Mg6GaAl (space group P4/mmm), neutral Ga on the Al site, 64-atom supercell, elemental reference states; DFT-PBEsol; defect formation energy -0.37 eV
PoSbBr (space group P3m1), Ta-for-Po substitution, 1-in-9 replacement; TASK; net spin moment of the cell 0.990 μB; largest spin moment on one atom 0.766 μB
SrGa2Se2Te2 (space group Cccm); PBEsol+D3; computed widest gap near the Fermi level 1.030 eV; computed gap between filled and empty levels 1.030 eV
Cu3Ru3NbIr (space group P3m1); PET-OMat-S (machine-learned potential); shear modulus (Hill average) 80.52 GPa; Young's modulus (Hill average) 213.4 GPa; highest zone-centre vibration of the computed cell 249.4 cm⁻¹; energy of mixing from Cu3Ru3Ir2 and Cu3Ru3Nb2 in the P-3m1 structure 8.504 meV/atom; Poisson's ratio (Hill average) 0.325; longitudinal speed of sound in a polycrystal 5.170 km/s
AsP3 (space group Cm), two-dimensional crystal, number of layers: 2; DFT (LDA); computed band gap 0.92 eV
BaPt4Si4 (space group I4/m), (001) surface, 9.2 Å film; DFT-r2SCAN; density of states within about 0.2 eV of the Fermi level 0.343 states/eV per atom
HgZn3S3Te (space group R3m), neutral Zn-site vacancy (site 2 of 3), 32-atom host supercell; OFR2 (remark: doubtful); net spin moment of the cell 0.221 μB; largest spin moment on one atom 0.028 μB
W2NiP3 (space group C2/m), (100) surface, 18.2 Å film; DFT-r2SCAN; density of states within about 0.2 eV of the Fermi level 0.472 states/eV per atom
Mg3HfIn4 (space group C2/m), Sn-for-In substitution, 1-in-16 replacement; DFT-HSE06; density of states within about 0.4 eV of the Fermi level 0.401 states/eV per atom
ZrCuSiAs-type LaZnAsO (space group P4/nmm), Cu-for-Zn substitution, 1-in-8 replacement; DFT-HSE06 (remark: doubtful: the k-mesh, or the interpolation on it, may be too coarse); computed widest gap near the Fermi level 1.280 eV [expt.: undoped LaZnAsO (tetragonal ZrCuSiAs-type, P4/nmm): band gap = 1.5 eV (quoted from earlier work)]
VFePtPd (space group I-4m2); DFT-r2SCAN (remark: doubtful); net moment 0.30 μB per atom
Ag2Cu7 (space group I4/mmm); DFT-r2SCAN; energy of formation 0.05 eV per atom
zinc-blende BePo; DFT-HSE06; mean electron mass 0.33 electron masses
InGa3Se3S, neutral Se-site vacancy (next to 3 Ga) in a sheet, 48-atom host supercell; optB88-vdW; electron affinity 4.53 eV
Fe2Pd9Bi (space group P4/mmm), Au-for-Pd substitution (site 2 of 4), 1-in-18 replacement; DFT-PBEsol; substitution energy 0.07 eV
Sr2CuInO3S (space group P4/nmm), K-for-Sr substitution (4-fold site), 1-in-8 replacement; DFT-HSE06 (remark: doubtful); net spin moment of the cell 0.000 μB; largest spin moment on one atom 0.000 μB
WMo3 (space group Fm-3m), Fe-for-Mo substitution (next to 4 Mo and 4 W), 4.17% Fe substitution; DFT (LDA) (remark: doubtful: the moment doesn't fit the electron count, so bands are partly filled on this k-mesh); computed gap between filled and empty levels 0.000 eV
Ca2LaAlN (space group P2/m), Zn substituting for Al, 1 in 6; DFT-PBEsol; substitution energy 0.34 eV
Sn3SSe5 (space group P31m); DFT (LDA); hole mass (harmonic mean over directions) 0.516 m_e
Mg4ZnIn5 (space group P4/mmm), (101) facet, 6.3 Å thick film; DFT-HSE06; computed band gap 0.00 eV
ScHf3Te8 (space group C2/m); HISS; computed band gap 0.00 eV
LaB2 (space group P6/mmm); r2SCAN-L; volume 13.8 Å³ per atom
TiCoNi2Al4 (space group P4/mmm), Mg-for-Ti substitution, 1-in-4 replacement; MS0; density of states within about 0.4 eV of the Fermi level 0.489 states/eV per atom
La2Pd5PtGa (space group Cm); MACE-MPA-0 (machine-learned potential); energy of formation -0.86 eV per atom
Mg3In2SnO8 (space group Cm), neutral Li interstitial, 28-atom supercell, elemental reference states; MACE-MPA-0 (machine-learned potential); defect formation energy -0.54 eV
SrMgSn (space group Pnma), (010) facet, 4.9 Å thick film; r2SCAN+rVV10 (remark: doubtful: it includes the strain energy of another functional's geometry); surface energy 0.87 J/m²
NbW3S3Se5 (space group Pm), neutral S vacancy (site 3 of 3), 24-atom cell; HSE12s (remark: doubtful: the k-mesh, or the interpolation on it, may be too coarse); density of states within about 0.4 eV of the Fermi level 0.220 states/eV per atom
VRuCoNi (space group Pmmm); SCAN (remark: doubtful); density of states within about 0.4 eV of the Fermi level 0.640 states/eV per atom; spin polarisation near the Fermi level -14.78 %; largest spin moment on one atom 1.635 μB
AgSe2O5 (space group P-1), Cu-for-Ag substitution, 1-in-4 replacement; HISS; computed gap between filled and empty levels 2.292 eV; net spin moment of the cell 0.000 μB; largest spin moment on one atom 0.779 μB
Rb3TaSe2Po2 (space group Fmm2); DFT-PBEsol; mean electron mass 0.90 electron masses
SrPd2Bi2 (space group P-1), neutral Pd-site vacancy (9-fold site), 30-atom supercell, elemental reference states; DFT-HSE06 (remark: doubtful: it includes the strain energy of another functional's geometry); defect formation energy 1.26 eV
Zr2Pt3Se10 (space group C2/m), sheet, 1 layer; rVV10; mean electron mass 0.39 electron masses